Calculated properties

| Formula | Space group | System | Theory | Remark | V/N [A^3/atom] | experiment |
|---|---|---|---|---|---|---|
| CuScS<sub>2</sub> | I-42d, #122 | - | SevenNet-0 (machine-learned potential) | - | 21.4 | CuScS2 (P3m1): volume = 18.40 Å³/atom (diffraction) |
| Ca<sub>2</sub>CdZnSe<sub>4</sub> | Amm2, #38 | - | PET-MAD-S 1.6 (machine-learned potential) | - | 30.2 | - |
| V<sub>2</sub>TaSi<sub>2</sub> | P4/mbm, #127 | - | DFT-PBEsol | - | 13.7 | - |
| BiSbIn<sub>2</sub>O<sub>6</sub> | Pmn2<sub>1</sub>, #31 | - | optB88-vdW | - | 14.3 | - |
| FeRuCuAl<sub>3</sub> | I4/mmm, #139 | - | PET-OMat-S (machine-learned potential) | - | 12.9 | - |
| RuNi<sub>2</sub>Al<sub>3</sub> | P4/mmm, #123 | - | MS1 | - | 12.3 | - |
| Si<sub>2</sub>GeSn | R3m, #160 | pressurized to 8 GPa | OFR2 | - | 21.7 | - |
| Li<sub>2</sub>PbTe<sub>3</sub> | Imm2, #44 | - | DFT (r2SCAN) | - | 33.7 | - |
| La<sub>3</sub>Y<sub>3</sub>Li<sub>3</sub>Mg<sub>2</sub>Al | Imm2, #44 | - | hybrid DFT (HSE06) | - | 28.3 | - |
| ZnTiO3 | P-1 | +2% biaxial strain in the (001) plane | SevenNet-0 (machine-learned potential) | - | 15.0 | - |
| LiSr2PO | P4/mmm | - | DFT-PBEsol | - | 20.0 | - |
| MgCd<sub>3</sub>Zn<sub>2</sub>S<sub>6</sub> | P3m1, #156 | - | DFT-PBEsol | - | 22.5 | - |
| Pd<sub>5</sub>Cd | P4/mmm, #123 | - | DFT-PBEsol | - | 15.2 | - |
| Sc<sub>2</sub>GeS | R-3m, #166 | - | DFT-PBEsol | - | 18.7 | - |
| Pt<sub>2</sub>B | Pnnm, #58 | - | PET-OMat-S (machine-learned potential) | - | 13.3 | - |
| Pb5SnTe6 | C2/m | - | N12 | - | 33.7 | - |
| Al<sub>3</sub>Ga<sub>2</sub>P<sub>3</sub>Se<sub>3</sub> | Pmm2, #25 | - | hybrid DFT (HSE06) | - | 22.5 | - |
| Mg2Co3Ga | R-3m | +2% biaxial strain in the (0001) plane | SevenNet-l3i5 (machine-learned potential) | - | 14.3 | - |
| RuSi2 | Fm-3m | - | SCAN | - | 14.8 | - |
| cubic barium zirconate | Pm-3m, #221 | - | DFT-PBEsol | - | 14.6 | volume = 14.73 Å³/atom (diffraction) |
| Ca3GeN3 | R-3 | - | DFT-PBEsol | - | 15.9 | - |
| ScCdAu4 | F-43m | - | hybrid DFT (HSE06) | - | 19.4 | - |
| CrNi<sub>4</sub> | I4/m, #87 | - | hybrid DFT (HSE06) | - | 10.4 | - |
| bismuth arsenate (BiAsO<sub>4</sub>) | I4<sub>1</sub>/a, #88 | -1.5% isotropic strain within the (110) plane | DFT-PBEsol | - | 12.4 | unstrained BiAsO4 (I41/a): volume = 12.58 Å³/atom (diffraction) |
| stannite Cu<sub>2</sub>CdSiTe<sub>4</sub> | - | - | SevenNet-l3i5+D3(BJ) (machine-learned potential) | - | 27.4 | - |
| BaPd<sub>2</sub>P<sub>2</sub> | P4/mmm, #123 | - | DFT (r2SCAN) | - | 20.9 | - |
| CdHgSe<sub>2</sub> | Cm, #8 | -1.5% isotropic strain within the (001) plane | DFT-PBEsol | - | 28.2 | - |
| iridium monoboride (IrB) | P-6m2, #187 | - | DFT (LDA) | - | 10.5 | - |
| Ge<sub>4</sub>SnS<sub>3</sub>Se<sub>2</sub> | Imm2, #44 | - | HISS | doubtful: it relaxed to a cell whose proportions differ from the given one's by over 8% | 23.0 | - |
| Cu<sub>2</sub>HgIn<sub>2</sub>Se<sub>3</sub>S<sub>2</sub> | Cm, #8 | - | DFT-PBEsol | - | 23.5 | - |
| Ca6SiGeO2 | Fm-3m | - | SevenNet-l3i5 (machine-learned potential) | - | 21.2 | - |
| V2Co3Ni | Cmmm | at 10 GPa | DFT (r2SCAN) | - | 10.5 | - |